Calculated properties

We ran PBE+rVV10L on hcp Re (P63/mmc) and found that its DOS within ~0.2 eV of E_F is 0.800 states/eV per atom, its direction-averaged Drude plasma frequency is 7.527 eV, its free-carrier plasma energy in the ab plane is 6.900 eV, its ω_p ∥ c is 8.647 eV, its orientation-averaged ρλ product is 5.993 10⁻¹⁶ Ω m² and its product of resistivity and electron mean free path in the ab plane is 7.101 10⁻¹⁶ Ω m². We ran PBEsol on orthorhombic Sn3Ge3Si2 (Pmm2) (-1% [010] uniaxial strain) and found that its first-shell Si bond distance (max.) is 2.589 Å and its ⟨ε_⊥⟩ is 0.234 %. We ran PBE on HfWO5 (I4mm) (remark: doubtful) and found that its harmonic mean of the directional hole effective masses is 1.635 m₀. We ran PBEsol on cubic LiSrIn3P4 (P-43m) and found that its harmonic mean of the directional hole effective masses is 0.169 m₀, its G_Hill is 13.41 GPa, its polycrystalline Young's modulus (Hill) is 37.07 GPa, its elastic tensor component C11 is 71.40 GPa and its elastic tensor component C12 is 43.13 GPa. We ran PBE on hexagonal SrIn2 (P6_3/mmc) (-1% [1-100] uniaxial strain) and found that its atomic volume is 30.4 Å3/atom. In the lab, unstrained KInSe2 (C2/c) shows a volume of 31.17 Å³/atom (diffraction). We ran PET-OMat-S (machine-learned potential) on tetragonal KInSe2 (I-42d) ((001) in-plane biaxial strain of +2%) and found that its atomic volume is 34.7 Å3/atom. We ran r2SCAN on cubic Ba2ZrTiO6 (Fm-3m) ((110) in-plane biaxial strain of +1.6%) and found that its atomic volume is 14.0 Å3/atom. When cubic CdTeO4 (F-43m) (at a pressure of 1.5 GPa) is calculated with LDA, the effective mass of electrons is 0.30 m₀. We ran PBEsol on rhombohedral GeSc2Se2Te2 (R3m) and found that its heat of formation is -0.44 eV/atom. We ran PBE on Li3FeN2 (Ibam) and found that its first-shell N bond distance (max.) is 2.158 Å. We ran PBE+D3(BJ) on trigonal IrS2 (P-3m1) (remark: without LO-TO splitting) and found that its highest Γ-point phonon frequency is 358 cm-1. We ran PBE on tetragonal BaSrZr2O6 (P4/mmm) (at a pressure of 2 GPa) and found that its ΔV/V_0 is -1.280 %. We ran PBEsol on In2MnPbTe4 (I-42m) and found that its DOS within ~0.4 eV of E_F is 0.459 states/eV per atom and its maximum local spin moment is 4.015 μB. When ZrSnO4 (I-4m2) is calculated with PET-OMat-S (machine-learned potential), the atomic volume is 14.5 Å3/atom. When monoclinic Pt2PdNiSi4 (Pm) is calculated with PET-OMat-S (machine-learned potential), the atomic volume is 14.5 Å3/atom. When tetragonal Zr3GeO8 (I-42m) (+2% [110] uniaxial strain) is calculated with PBE, the total energy per atom referenced to zero strain is 3.277 meV atom⁻¹ and the axial stress under uniaxial loading (tensile positive) is 4.833 GPa. We ran PBE on trigonal Al6As2PSb3 (P31m) and found that its unit-cell parameter a is 7.250 Å, its cell length c is 6.907 Å, its volumetric mass density is 3.740 g/cm3 and its mean nearest-neighbor separation is 2.502 Å. When NiPdSi2 (P21) (at 4 GPa) is calculated with PBEsol, the unit-cell parameter a is 4.453 Å, the b-axis length is 4.828 Å, the cell length c is 4.601 Å, the volumetric mass density is 7.437 g/cm3, the mean nearest-neighbor separation is 2.387 Å and the shortest Ni nearest-neighbour distance is 2.380 Å. When rhombohedral GaBP2 (R3m) ((0001) in-plane biaxial strain of -1.6%) is calculated with PBE, the out-of-plane strain normal to (0001) is 0.537 %. We ran LDA on trigonal MgZnO2 (P3m1) (remark: without LO-TO splitting) and found that its highest Γ-point phonon frequency is 560 cm-1. We ran rev-vdW-DF2 on Mn3Co3AsSbP (P-6) and found that its Fermi-level density of states is 0.579 states/eV per atom, its spin polarisation in the vicinity of the Fermi level is -61.59 % and its maximum local spin moment is 2.921 μB. We ran PBEsol on hexagonal Zr4Al3C6 (P6_3/mmc) (sheared by +3.6% between the [0001] and [11-20] axes) and found that its calculated band gap E_g is 0.00 eV. We ran PET-OMat-S (machine-learned potential) on monoclinic ScAlN2 (Cm) and found that its atomic volume is 12.3 Å3/atom. When tetragonal Mn2AuAl (P4/mmm) is calculated with PET-OMat-S (machine-learned potential), the heat of formation is -0.10 eV/atom. We ran PBEsol on orthorhombic Ta3ZrC4 (Cmmm) and found that its atomic volume is 11.3 Å3/atom. As measured, AlCu (C2/m) has a formation enthalpy of -9.8 kcal/mol (298 K). We ran revTPSS on cubic AlCu (Pm-3m) (remark: doubtful: it includes the strain energy of another functional's geometry) and found that its heat of formation is -0.15 eV/atom. We ran PET-MAD-S 1.6 (machine-learned potential) on TiNbN2 (C2/m) (-0.75% uniaxial strain along [010]) and found that its atomic volume is 10.1 Å3/atom. Experimentally, AlN (P63mc) has a bulk modulus of 202 GPa (wurtzite). We ran MACE-MPA-0+D3(BJ) (machine-learned potential) on wurtzite AlN and found that its K_0 is 178 GPa. When SiO2 (Pna21) is calculated with MACE-MPA-0 (machine-learned potential), the min. optical phonon freq. at Γ (imag. as negative) is 95.92 cm-1. We ran PBEsol on monoclinic ScGa2In3N6 (C2/m) (+3% [001] uniaxial strain) and found that its effective mass of electrons is 0.13 m₀. We ran PBEsol on hexagonal In2GaAlS6 (P-6m2) (at a pressure of 0.5 GPa) and found that its harmonic mean of the directional hole effective masses is 0.804 m₀. When hexagonal CaCu5 (P6/mmm) (in the unit cell of CaZn5) is calculated with WC, the DOS within ~0.2 eV of E_F is 0.432 states/eV per atom.